Computed values

DFT (PBEsol) predicts that TiZr2O6 [P-3m1] has a V/N of 10.3 Å3/atom.
SevenNet-0 (machine-learned potential) gives orthorhombic ordered Sc$_{0.75}$In$_{0.25}$N [Cmmm] (ε_[001] = +1%, uniaxial) a V/N of 11.9 Å3/atom.
PET-OMAD-S (machine-learned potential) gives hexagonal Ga$_{2}$BiBr [P$\bar{6}$m2] (remark: doubtful: it includes the strain energy of another functional's geometry) a ΔH$_{f}$ of -0.11 eV/atom.
DFT (PBE) predicts that monoclinic Sc$_{2}$GeSiO$_{7}$ [Cm] ((010)-plane biaxial strain: +1.6%) has a calculated band-gap energy of 4.29 eV.
DFT (r2SCAN) predicts that VFe5O8 [C2/m] has a highest spin magnetic moment among all atomic sites of 4.000 μB.
DFT (PBEsol) predicts that tetragonal Ba$_{2}$CaTi$_{3}$O$_{9}$ [P4/mmm] has a calculated band-gap energy of 1.73 eV.
DFT (PBEsol) gives orthorhombic ordered Hf$_{0.5}$Zr$_{0.5}$O$_{2}$ [Pmmn] (under 4.5 GPa) a distance from hafnium to the furthest atom in its first coordination sphere of 2.061 Å and a relative volume change of -2.166 %.
revTPSS gives tetragonal VMoS$_{5}$ [I4mm] an electronic density of states near the Fermi level (within about 0.2 eV) of 0.616 states/eV per atom.
DFT (PBEsol) predicts that 2H-barium manganite [P6$_{3}$/mmc] ((10$\bar{1}$0)-plane biaxial strain: -1%) (remark: not the ground state) has a highest spin magnetic moment among all atomic sites of 2.671 μB, an energy difference ΔE with respect to the unstrained lattice of 2.204 meV/atom and a mean in-plane stress (negative in compression) of -2.384 GPa. In the lab, unstrained BaMnO3 (P63/mmc) shows an ordered moment of 1.31 μB (for Mn, 1.7 K, neutron powder diffraction).
DFT (r2SCAN) predicts that pyrochlore AgTaO3 [Fd-3m] (-1.2% biaxial strain in the (110) plane) has an energy difference ΔE with respect to the unstrained lattice of 3.339 meV/atom and a mean in-plane stress (negative in compression) of -3.167 GPa.
DFT (PBE) gives zabuyelite (lithium carbonate) [C2/c] a total (electronic + ionic) dielectric constant of 5.4. Experiment gives it a static permittivity of 4.9 (monoclinic, at 166 kHz).
PET-OMat-S (machine-learned potential) predicts that cubic Cu$_{3}$Bi [Fm$\bar{3}$m] (remark: doubtful: the cell is unstable against strain in DFT) has a stiffness matrix element C11 of 74.85 GPa, a stiffness matrix element C12 of 98.74 GPa and a stiffness matrix element C44 of -19.33 GPa.
DFT (PBEsol) gives rhombohedral LuSmTe$_{2}$ [R$\bar{3}$m] a V/N of 28.8 Å3/atom.
HSEsol gives a two-dimensional structure of copper(I) iodide (CuI) (uniaxially strained in-plane by -1.5%, normal to a shortest lattice vector) an electron affinity (EA) of 2.41 eV.
DFT (LDA) predicts that monoclinic AgCuCr$_{2}$Se$_{4}$ [Cm] ((001)-plane biaxial strain: +1%) has a calculated band-gap energy of 0.00 eV.
PW91 gives NaLiCu2Se2 [P4mm] (-1.5% uniaxial strain along [001]) a calculated band-gap energy of 0.29 eV.
DFT (r2SCAN) gives orthorhombic ordered In$_{0.8}$Al$_{0.2}$P$_{0.4}$Sb$_{0.6}$ [Imm2] ((001)-plane biaxial strain: +0.5%) a unit cell dimension a of 4.402 Å, a length of lattice vector b of 4.432 Å, a c lattice constant of 30.82 Å, a mass density of 5.046 g/cc, a mean NN distance of 2.665 Å and a min. Al–1NN distance of 2.491 Å.
DFT (PBEsol) predicts that tetragonal TaVO$_{5}$ [I4mm] has a V/N of 17.0 Å3/atom. In experiments on TaVO5 (Pnma), the volume is 16.19 Å³/atom (diffraction).
DFT (PBEsol) gives rhombohedral LaBiFe$_{2}$O$_{6}$ [R32] a V/N of 11.2 Å3/atom.
MACE-MPA-0 (machine-learned potential) predicts that cubic Ni$_{2}$AuGe [Fm$\bar{3}$m] has a stiffness matrix element C11 of 150.1 GPa, a stiffness matrix element C12 of 161.2 GPa and a stiffness matrix element C44 of -23.45 GPa.
DFT (LDA) gives monoclinic Ta$_{2}$Nb$_{2}$TiC$_{5}$ [Cm] an electronic density of states near the Fermi level (within about 0.2 eV) of 0.312 states/eV per atom.
DFT (r2SCAN) predicts that tetragonal copper(II) sulfide (CuS) [P4$_{2}$/mmc] has an electronic density of states near the Fermi level (within about 0.2 eV) of 0.379 states/eV per atom and an avg. Fermi velocity v$_{F}$ of 6.411 10⁵ m/s.
DFT (PBE) gives rhombohedral silver metaphosphate (AgPO$_{3}$) [R3m] an electron effective mass of 0.48 m_0.
PET-MAD-S 1.6 (machine-learned potential) gives monoclinic TaNb$_{5}$P$_{6}$ [Cm] a shear modulus (VRH average) of 98.38 GPa, a VRH Young's modulus of 247.2 GPa, a Poisson's ratio (Hill) of 0.257, a speed of sound (longitudinal, polycrystalline) of 6.452 km s⁻¹, a polycrystalline transverse sound velocity of 3.692 km s⁻¹ and a Debye characteristic temperature from elastic data of 485.3 K.